First-principles data

* STO (R-3): RS-DDH calculated band-gap energy 6.02 eV; vs observed: SrTiO3 (perovskite): band gap 3.2 eV (n-type anode, band-gap light photon energy)
* Sc2InN3 (Pmmm): HSE calculated band-gap energy 1.75 eV
* SrRu2Si2 (I4/mmm): vdW-DF2 calculated band-gap energy 0.00 eV
* Mo3W (Pm-3n), using the Ta3W cell parameters: WC calculated band-gap energy 0.00 eV
* AlB2-type calcium disilicide, at a pressure of 10 GPa: HISS calculated band-gap energy 0.00 eV; vs observed: CaSi2 (6-layer polytype, R-3m) at ambient pressure: band gap 0 eV (metallic, no gap)
* CsKNa2Se2 (P4mm): HSE calculated band-gap energy 2.83 eV
* InAl3Se4 (P63mc): HSE06+D3(BJ) calculated band-gap energy 1.60 eV
* MgCdSSe (P3m1): HSE calculated band-gap energy 2.25 eV
* ferrous sulfide (P4/nmm), [100] axis strained uniaxially by -2%: HSE06+D3(BJ) calculated band-gap energy 0.00 eV; vs observed: unstrained FeS (phase not stated): band gap 0.1 eV
* Sr2YLuAg2Se6 (Cm): optB88-vdW calculated band-gap energy 0.80 eV
* Mg2Zn4SeTe5 (P3m1), using the Cd2Zn4SeTe5 cell parameters: r²SCAN calculated band-gap energy 1.20 eV
* ScHfV2P2 (I4mm): HSE calculated band-gap energy 0.00 eV